Computed values

Ti-W compound TiW2 (P-3m1); r2SCAN; calculated energy gap: 0.00 eV
ordered Ge0.25Si0.75 (P-4m2), +4.5% shear strain between [110] and [001]; GFN1-xTB (tight binding) (remark: doubtful: so small a gap may close between the k-points); calculated energy gap: 0.02 eV
indium phosphide InP, +3% uniaxial strain along [001]; GW (G0W0 from LDA); calculated energy gap: 1.13 eV [measured: unstrained InP (cubic (-43m), F-43m): band gap 1.35 eV]
Al2BP3 (P3m1), -0.8% biaxial strain in the (0001) plane; HSE06; calculated energy gap: 1.54 eV
antifluorite Li2Se (Fm-3m); RPBE; calculated energy gap: 3.09 eV
ordered In0.25Ga0.5Al0.25As (P-4m2), on the lattice of InGa2AlP4; GLLB-SC; calculated energy gap: 1.77 eV
bcc Rb, at 4 GPa; PBEsol; calculated energy gap: 0.00 eV [measured: Rb (Im-3m) at ambient pressure: band gap 0 eV (a metal, no gap)]
zinc oxide ZnO, at 2 GPa; PBE; calculated energy gap: 0.74 eV [measured: ZnO (wurtzite, P63mc) at ambient pressure: band gap 3.37 eV]
calcite-type AlBO3 (R-3c); GLLB-SC; calculated energy gap: 10.08 eV
strontium zinc nitride Sr2ZnN2 (I4/mmm), on the lattice of Ca2ZnN2; HSE06@PBE; calculated energy gap: 1.61 eV
TiNi2Sn (Fm-3m), at 4 GPa; LDA (VWN)+SOC; calculated energy gap: 0.00 eV [measured: TiNi2Sn (Heusler, Fm-3m) at ambient pressure: band gap 0 eV (a metal, no gap)]
C15 ZrZn2 (Fd-3m); PBEsol; calculated energy gap: 0.00 eV [measured: band gap 0 eV (a metal, no gap)]